ordered TaHfGe0.5Si0.5 [P4mm, tetragonal] by LDA (remark: doubtful: it includes the strain energy of another functional's geometry) -> enthalpy of formation -0.28 eV atom⁻¹
TiAgF6 [P-1, triclinic] by HSE06 -> net magnetization 0.12 μ_B/atom
CsCdTlF4 [I4mm] by DD-r2SCANH+SOC -> calculated lowest direct band-gap energy E_dir 7.282 eV
MoP (molybdenum phosphide) [P63/mmc, hexagonal] by LDA -> enthalpy of formation -0.73 eV atom⁻¹
MgZn2S2Te [Imm2, orthorhombic], -0.8% uniaxial strain along [100] by GGA-PBEsol -> volume per atom 23.1 Å3/atom
Hf2TiTe6 [P-3m1, trigonal], -2% biaxial strain in the (0001) plane by rVV10 -> lowest zone-centre optic mode frequency (negative when imaginary) 19.08 cm^-1
Ga2Y3N5 [R3m, rhombohedral] by r²SCAN -> volume per atom 15.5 Å3/atom
YCoH6 [R-3m, rhombohedral] by SevenNet-l3i5 (machine-learned potential) -> Voigt–Reuss–Hill shear modulus 29.62 GPa, isotropic Young's modulus in the Voigt–Reuss–Hill (VRH) scheme 80.33 GPa, elastic stiffness constant C11 150.4 GPa, elastic stiffness constant C12 74.55 GPa, elastic stiffness constant C13 64.01 GPa, elastic stiffness constant C33 133.0 GPa
IrRhCu2 [P4mm, tetragonal] by r²SCAN -> phonon contribution to the basal-plane electrical resistivity at 300 K 15.10 μΩ·cm, ρph(300 K) along c 16.35 μΩ·cm, EPC constant λ 0.288, electronic mean free path at T = 300 K 7.263 nm
Cu7Te [Fm-3m] by r²SCAN -> average DOS within approximately ±0.2 eV of the Fermi level 0.380 states/eV per atom
Ga3N2P [P31m] by r²SCAN -> volume per atom 14.0 Å3/atom
Ag3NO3S [R3c] by GGA-PBEsol -> elastic stiffness constant C33 51.42 GPa, elastic stiffness constant C44 7.10 GPa, maximum zone-centre phonon frequency ω_max of the modelled cell 1011 cm^-1, Poisson's ratio (Hill) 0.417, speed of sound (longitudinal, polycrystalline) 2.994 km/s, polycrystalline transverse sound velocity 1.127 km/s
TiPt2Se3Te3 [P3m1, trigonal], on the lattice of HfPt2Se3Te3 by r²SCAN -> average DOS within approximately ±0.2 eV of the Fermi level 0.253 states/eV per atom
SrMnRhAs2 [F222, orthorhombic] by LDA -> calculated E_gap 0.00 eV
Mg3Cu6AlGa2 [C2/m, monoclinic] by r²SCAN -> volume per atom 13.9 Å3/atom
Hf5Co3 [P4/mmm] by GGA-PBEsol -> elastic stiffness constant C13 113.0 GPa, elastic stiffness constant C33 206.6 GPa, elastic stiffness constant C44 55.04 GPa, maximum site-projected spin moment 0.644 Bohr magnetons, Poisson's ratio (Hill) 0.329, speed of sound (longitudinal, polycrystalline) 4.169 km/s
rutile iridium dioxide, +1.5% uniaxial strain along [001] by r²SCAN -> c-axis resistivity–mean free path product 15.55 10⁻¹⁶ Ω m², E(ε) − E(0) 3.984 meV/atom, uniaxial stress σ (positive in tension) 8.045 GPa
PtAgZn2 [Fm-3m, cubic] by WC -> average DOS within approximately ±0.2 eV of the Fermi level 0.300 states/eV per atom, avg. Fermi velocity vF 11.15 10⁵ m/s
FrCsAt2 [P4/mmm, tetragonal], +0.8% biaxial strain in the (001) plane by SCAN0 -> calculated lowest direct band-gap energy E_dir 4.480 eV
GaN [R3m], -0.8% biaxial strain in the (0001) plane by GGA-PBEsol -> lowest zone-centre optic mode frequency (negative when imaginary) 86.49 cm^-1, ⟨ε∞⟩ 5.913, direction-averaged n(0) 2.432, Δn (ne − no) 0.032 [measured: unstrained GaN (P63mc): electronic permittivity = 5.35; unstrained GaN (wurtzite, P63mc): refractive index = 2.35 (at 1000 nm)]
RbCuS [P63/mmc, hexagonal] by HSE03 -> calculated lowest direct band-gap energy E_dir 1.314 eV, hole effective mass mh* harmonically averaged over directions 0.362 m_e, Voigt–Reuss–Hill shear modulus 25.66 GPa, isotropic Young's modulus in the Voigt–Reuss–Hill (VRH) scheme 63.58 GPa, elastic stiffness constant C11 97.39 GPa, elastic stiffness constant C12 31.53 GPa
AgGaCl4 [I-4] by GGA-PBEsol -> bulk elastic modulus 6 GPa
PdPtAuCu2 [Cm, monoclinic] by r²SCAN -> cell length a 8.357 Å, lattice parameter b 3.925 Å, lattice parameter c 5.841 Å, theoretical density 14.58 g/cc, average nearest-neighbor distance ⟨dNN⟩ 2.627 Å, interaxial angle β in the conventional cell 131.9 °
V3S2Se3Te [Cm] by GGA-PBEsol -> average DOS within approximately ±0.2 eV of the Fermi level 0.476 states/eV per atom, DOS spin polarization near EF -44.90 %, maximum site-projected spin moment 1.035 Bohr magnetons
Ge2Sb2O [Cmc21, orthorhombic] by GGA-PBEsol -> average DOS within approximately ±0.2 eV of the Fermi level 0.180 states/eV per atom
Ti4Zr4Bi3Sb [Amm2, orthorhombic] by PET-OMat-S (machine-learned potential) (remark: doubtful: the cell and its end members may not have kept one structure) -> energy relative to the composition-weighted average of TiZrBi and TiZrSb in their I4/mmm forms 5.256 meV/atom
ScGaIn2S6 [Pm, monoclinic] by r²SCAN -> polycrystalline transverse sound velocity 2.179 km/s, elastic Debye temperature θD 249.0 K
KYSTe [R3m, rhombohedral] by GGA-PBEsol -> calculated E_gap 1.11 eV
LiMgN [F-43m] by GW (G0W0 from PBE) -> calculated lowest direct band-gap energy E_dir 3.735 eV [measured: LiMgN (alloy, Fm-3m): band gap = 3.3 eV]
Co2Cu2Al [I4/mmm, tetragonal] by HSE06 (remark: doubtful) -> enthalpy of formation -0.12 eV atom⁻¹
ordered MgGe0.5Si0.5 [Amm2, orthorhombic] by r²SCAN -> average DOS within approximately ±0.2 eV of the Fermi level 0.311 states/eV per atom, isotropically averaged Drude plasma energy 5.614 eV, orientation-averaged ρλ product 14.20 10⁻¹⁶ Ω m²
ZnBiInS4 [Imma] by GGA-PBEsol -> Voigt–Reuss–Hill shear modulus 23.93 GPa, isotropic Young's modulus in the Voigt–Reuss–Hill (VRH) scheme 64.44 GPa, Poisson's ratio (Hill) 0.346, speed of sound (longitudinal, polycrystalline) 4.351 km/s, polycrystalline transverse sound velocity 2.110 km/s